Mn3Pd6Bi (C2/m) / r2SCAN meta-GGA / atomic volume 16 Å³ per atom
Rh3PtGe4 (Pm) / revTPSS / atomic volume 15 Å³ per atom
La2GaAlO6 (R-3) / r2SCAN meta-GGA / atomic volume 11 Å³ per atom
Ni8Al7Sn2 (P-3m1) / r2SCAN meta-GGA / atomic volume 13 Å³ per atom
Si2ON2 (Imm2) / r2SCAN meta-GGA / atomic volume 12 Å³ per atom [experimental value: Si2ON2 (Cmc21): volume 11.81 Å³/atom (diffraction)]
Zn16TlGe8Si8As31 (P1) / r2SCANh / atomic volume 22 Å³ per atom
RhSbS3 (Pnma) / HSE06+D3 / atomic volume 18 Å³ per atom
LiRhTe2 (R-3m) / r2SCAN meta-GGA / atomic volume 23 Å³ per atom
Er4WN4 (P4/nmm) / r2SCAN meta-GGA / atomic volume 14 Å³ per atom
LaCuZn4 (P-6m2) / r2SCAN meta-GGA / atomic volume 17 Å³ per atom
Ac4Bi2MgO4 (I4/mmm) / r2SCAN meta-GGA / atomic volume 23 Å³ per atom
HfZr2N4 (Cmcm) / HSE06 hybrid DFT / atomic volume 12 Å³ per atom